Simulation summary

Calculations on the (010) surface of Sn2Ge2SeTe3 in Cm (6.5 Å film) with DFT (PBE) yield a valence band maximum below the vacuum level of 4.8 eV.
Calculations on HgTiN2(11-20) in P3m1, no. 156 (6.9 Å thick) with DFT (PBE) yield a valence band maximum below the vacuum level of 4.6 eV.
Calculations on GeSiO4(1 0 0) in Cmmm, no. 65 (9.2 Å thick) with DFT (PBE) yield a valence band maximum below the vacuum level of 7.8 eV.
With AM05, we obtain for wurtzite SiGe(10-10) in P63mc, no. 186 (film thickness: 6.8 Å, termination: H) a valence band maximum below the vacuum level of 4.4 eV.
Calculations on Ge2Si5C(1 0 0) in I-4, no. 82 (10.5 Å thick) with SCAN yield a valence band maximum below the vacuum level of 5.0 eV.
Calculations on baddeleyite-type HfO2(0 0 1) (5.2 Å thick) with HSE06@PBE yield a valence band maximum below the vacuum level of 8.4 eV.
Calculations on Ga2Al2Sb3As(11-20) in R3m, no. 160 (4.3 Å thick) with DFT (PBE) yield a valence band maximum below the vacuum level of 5.1 eV.
With HSE06 hybrid DFT, we obtain for a sheet of In4Te3S (remark: doubtful) a valence band maximum below the vacuum level of 5.5 eV.
With rSCAN, we obtain for chalcopyrite BeSiN2(1 1 0) (10.1 Å thick) a valence band maximum below the vacuum level of 6.4 eV.
With PBE+D3, we obtain for wurtzite AlN(10-10) (13.5 Å thick) a valence band maximum below the vacuum level of 5.7 eV. Measurements on AlN (P63mc) find an ionisation energy of 9.5 eV (air-exposed epitaxial film, unchanged after sputter and anneal, synchrotron ARUPS).
Calculations on the (11-20) surface of CuPt-ordered InAlP2 in R3m (4.0 Å film) with DFT (PBEsol) yield a valence band maximum below the vacuum level of 5.7 eV.
Calculations on the (010) surface of SnS in Pnma (4.0 Å film) with DFT (PBE) yield a valence band maximum below the vacuum level of 5.1 eV. When SnS (Pnma) is measured, the ionisation energy is 4.71 eV (single crystal, 300 K, XPS).
Calculations on a sheet of Ge2SSe in Pmc21, no. 26 (2 ML) with vdW-DF (remark: doubtful) yield a valence band maximum below the vacuum level of 4.7 eV. When Ge2SSe (alloy, Pnma) is measured, the ionisation energy is 5.6 eV (XPS).
Calculations on the (0001) surface of InGaO3 in R-3 (4.7 Å film) with DFT (PBE) yield a valence band maximum below the vacuum level of 5.2 eV.
Calculations on the (11-20) surface of Al2CS in R3m (5.2 Å film) with DFT (PBEsol) yield a valence band maximum below the vacuum level of 4.5 eV.
Calculations on the (110) surface of ZnO in F-43m (9.8 Å film) with DFT (PBE) yield a valence band maximum below the vacuum level of 6.0 eV. When ZnO (P63mc) is measured, the ionisation energy is 8 eV (approximate).
Calculations on BAlAsBi(11-20) in R3m, no. 160 (5.9 Å thick) with DFT-LDA yield a valence band maximum below the vacuum level of 4.6 eV.
Calculations on the (11-20) surface of Pb4C3Ge in P3m1 (9.8 Å film) with r2SCAN meta-GGA yield a valence band maximum below the vacuum level of 4.2 eV.
With WC, we obtain for the (110) surface of zinc-blende GaN in F-43m (14.6 Å film) a valence band maximum below the vacuum level of 5.7 eV. Measurements on GaN (P63mc) find an ionisation energy of 7.5 eV (p-type; sum of electron affinity and band gap).
Calculations on a sheet of WMoS4 in Pmmn, no. 59 (2 ML) with HSE06@PBE yield a valence band maximum below the vacuum level of 5.6 eV.
Calculations on a sheet of Si4H (with F for the outermost H) with SCAN yield a valence band maximum below the vacuum level of 6.9 eV.
With DFT (PBE), we obtain for InBNAs(11-20) in R3m, no. 160 (3.5 Å thick) a valence band maximum below the vacuum level of 5.1 eV.
With DFT (PBE), we obtain for polar orthorhombic ZrO2(1 0 0) (5.3 Å thick) a valence band maximum below the vacuum level of 7.3 eV.
Calculations on a sheet of MgP2SnS6 in C2, no. 5 (1-layer) with rev-vdW-DF2 yield a valence band maximum below the vacuum level of 5.9 eV.
Calculations on w-BN(11-20) in P63mc, no. 186 (7.7 Å thick) with SCAN yield a valence band maximum below the vacuum level of 6.9 eV.
Calculations on a sheet of Hf3S4Se2 in Cm (1 layer) with DFT (PBE) (remark: doubtful) yield a valence band maximum below the vacuum level of 5.9 eV.
Calculations on wurtzite CuCl(11-20) in P63mc, no. 186 (5.6 Å thick) with DFT (PBEsol) yield a valence band maximum below the vacuum level of 5.5 eV.
Calculations on NaBeAs(11-20) in P63/mmc, no. 194 (5.7 Å thick) with BLYP yield a valence band maximum below the vacuum level of 4.3 eV.
With DFT (PBE), we obtain for the (001) surface of beta-GaAlO3 in C2/m (22.4 Å film) a valence band maximum below the vacuum level of 7.0 eV.
With WC, we obtain for KAuS(1 0 0) in Cmcm, no. 63 (12.5 Å thick) a valence band maximum below the vacuum level of 4.5 eV.
Calculations on a (100) film of YPO4 (about 10 Å thick, with S for the outermost O) with PBE0@PBE yield a valence band maximum below the vacuum level of 6.6 eV.
Calculations on the (110) surface of Li4NH in I41/a (6.8 Å film) with DFT (PBEsol) yield a valence band maximum below the vacuum level of 3.4 eV.